ZnBe4Te5 [I-4m2] (temperature: 300) was studied in Boltzmann equation in the hybrid HSE06, where its mean lattice thermal conductivity at 300 K by the Boltzmann equation in HSE06 equals 25.96 W/(m K), its lattice thermal conductivity in its worst direction at 300 K by the Boltzmann equation in HSE06 equals 15.33 W/(m K), its ratio of the best direction's lattice thermal conductivity to the worst's at 300 K by the Boltzmann equation in HSE06 equals 2.04, its mean width of the phonons, as a share of their frequency, at 300 K by the Boltzmann equation in HSE06 equals 0.40 % and its share of the lattice thermal conductivity that is tunnelling between modes at 300 K by the Boltzmann equation in HSE06 equals 1.00 %.
Experiment gives ZnGeAs2 (I-42d) a thermal conductivity of 11 W/(m K) (300 K). ZnGeAs2 (zinc germanium arsenide) [No. 115] (temperature: 300) was studied in Boltzmann equation in the hybrid HSE06, where its mean lattice thermal conductivity at 300 K by the Boltzmann equation in HSE06 equals 25.28 W/(m K), its lattice thermal conductivity in its worst direction at 300 K by the Boltzmann equation in HSE06 equals 20.62 W/(m K), its ratio of the best direction's lattice thermal conductivity to the worst's at 300 K by the Boltzmann equation in HSE06 equals 1.34, its mean width of the phonons, as a share of their frequency, at 300 K by the Boltzmann equation in HSE06 equals 0.76 % and its share of the lattice thermal conductivity that is tunnelling between modes at 300 K by the Boltzmann equation in HSE06 equals 0.31 %.
Within Boltzmann equation in the hybrid HSE06, Ba3Ta6Si4O26 [No. 189] (temperature: 300) is found to have a mean lattice thermal conductivity at 300 K by the Boltzmann equation in HSE06 of 3.13 W/(m K), a mean width of the phonons, as a share of their frequency, at 300 K by the Boltzmann equation in HSE06 of 2.49 % and a share of the lattice thermal conductivity that is tunnelling between modes at 300 K by the Boltzmann equation in HSE06 of 18.16 %.
CuNb3O8 [No. 2] (temperature: 300) was studied in Boltzmann equation in the hybrid HSE06, where its mean lattice thermal conductivity at 300 K by the Boltzmann equation in HSE06 equals 6.53 W/(m K), its lattice thermal conductivity in its worst direction at 300 K by the Boltzmann equation in HSE06 equals 3.16 W/(m K), its ratio of the best direction's lattice thermal conductivity to the worst's at 300 K by the Boltzmann equation in HSE06 equals 2.92, its mean width of the phonons, as a share of their frequency, at 300 K by the Boltzmann equation in HSE06 equals 2.10 % and its share of the lattice thermal conductivity that is tunnelling between modes at 300 K by the Boltzmann equation in HSE06 equals 8.42 %.